First-principles data

## MgZn3O4 in P-43m, at 2 GPa
GGA-PBEsol results
softest optical mode frequency at q = 0 (negative if unstable): 124.1 cm^-1
average lattice thermal conductivity at room temperature: 33.03 W/(m K)
mean phonon thermal conductivity κ<sub>ph</sub> at room temperature, excluding phonon-isotope scattering: 36.34 W/(m K)

## K5H4Cl in Immm
HLE17 results
computed E<sub>g</sub> (direct): 5.207 eV

## MgPtPd2 in P4/mmm, +1% biaxial strain in the (001) plane
GGA-PBEsol results
V/N: 15.0 Å^3/atom

## InAl6P6As in R3m
HSE results
crystallographic density D<sub>x</sub>: 2.959 g/cm^3
mean nearest-neighbour (NN) spacing: 2.385 Å
lattice parameter along the a axis: 3.934 Å
unit cell dimension c: 67.54 Å
In-site bond length averaged over the 4 nearest neighbours: 2.497 Å

## ordered Ga<sub>0.25</sub>In<sub>0.75</sub>As in Pmn2<sub>1</sub>
HSE03 results
computed energy gap: 0.40 eV
experiment: Ga0.25In0.75As (alloy, F-43m): band gap = 0.57 eV (12 K, band-to-band photoluminescence peak)

## Li<sub>2</sub>CrO<sub>2</sub> in P-3m1
GGA-PBEsol results
remark: not the ground state
V/N: 12.4 Å^3/atom

## BAl<sub>3</sub>Sb<sub>4</sub> in R3m, pressure: 0.5 GPa
GGA-PBEsol results
D(E) averaged from about 0.2 eV below to about 0.2 eV above E<sub>F</sub>: 0.035 states/eV per atom

## VPt in P4/mmm
GGA-PBEsol results
intrinsic resistivity at 300 K: 12.1 uOhm cm

## V<sub>4</sub>WOs in Cmmm
HSE results
computed energy gap: 0.00 eV

## MgAuAgIn in F-43m
GGA-PBEsol results
ΔH<sub>f</sub>: -0.31 eV/atom

## CaO<sub>2</sub> in Cmcm
SevenNet-l3i5 (machine-learned potential) results
ΔH<sub>f</sub>: -1.93 eV/atom
experiment: CaO2 (CaC2 type, I4/mmm): formation enthalpy = -157.5 kcal/mol (298 K)

## CaPb<sub>4</sub>S<sub>5</sub> in I4/m
GGA-PBEsol results
V/N: 25.1 Å^3/atom